DFT results

Compound, Symmetry, System, Theory, Remark, Calculated band gap Eg [eV], experiment
PbMnF6, R-3m, -, r²SCAN, -, 2.8, -
InGa5P5Sb, P3m1, under biaxial strain of +2.4% in the (0001) plane, r2SCAN+SOC, -, 0.0, -
Nb4Ta3Mo2, P-3m1, -, HISS, -, 0.0, -
ZnTe, -, "ε_biax = -1.5% in the (001) plane, all other strains zero", mBEEF, -, 1.7, unstrained ZnTe (F-43m): band gap = 2.26 eV (bulk)
ScGe2, Cmcm, "[001] axis strained by +3.6%, remaining dimensions unchanged", MS1, -, 0.0, "unstrained ScGe2 (Cmcm): band gap = 0 eV (a metal, no gap)"
SrAl, Pm-3m, -, HSE06, -, 0.0, -
LiCuGa2S4, I-4, -, HSEsol, -, 3.0, -
TaNbCo4Al6, I4/mmm, on the lattice of TaNbRh4Al6, HSE06, -, 0.0, -
Sc2CaSnO6, R3, -, DD-r2SCANH, -, 6.5, -
Cs2AuAlH6, Cm, -, PBEsol, -, 3.5, -
CsIF, I4/mmm, -, r²SCAN, -, 2.1, -
chalcostibite CuSbS2, -, under biaxial strain of +2.4% in the (100) plane, PBEsol, -, 0.7, "CuSbS2 (Pnma): band gap = 1.5 eV (direct, p-type)"
PtSi, P4/nmm, -, HSE06, -, 0.0, "PtSi (B31, Pnma): band gap = 0 eV (a metal, no gap)"
YCd2AsO6, R3, -, HISS, -, 4.7, -
SrMgCu2Ag2, P-3m1, on the lattice of SrMgCu2Zn2, HSE06, -, 0.0, -
TaRh2, Cmmm, under biaxial strain of +0.8% in the (001) plane, HSEsol+SOC, -, 0.0, -
Ag2SbS3, Imm2, -, HSEsol, doubtful: it relaxed to a cell whose proportions differ from the given one's by over 8%, 0.0, -
Cu2In, Cmcm, under 4 GPa pressure, HSE06, -, 0.0, -
Mg4Zn2S3Se3, P3m1, -, HSE06, -, 3.2, -
TaNi6In, P-6m2, -, HISS, -, 0.0, -
InAl2PAs2, Imm2, under 2 GPa pressure, DSH, -, 2.3, -
rocksalt YN, Fm-3m, under biaxial strain of +1% in the (001) plane, HSE06, -, 1.0, unstrained YN (Fm-3m): band gap = 1.5 eV
K2TiRuO6, Amm2, -, r²SCAN, -, 0.0, -
Co3Cu, P4/mmm, -, LDA, -, 0.0, -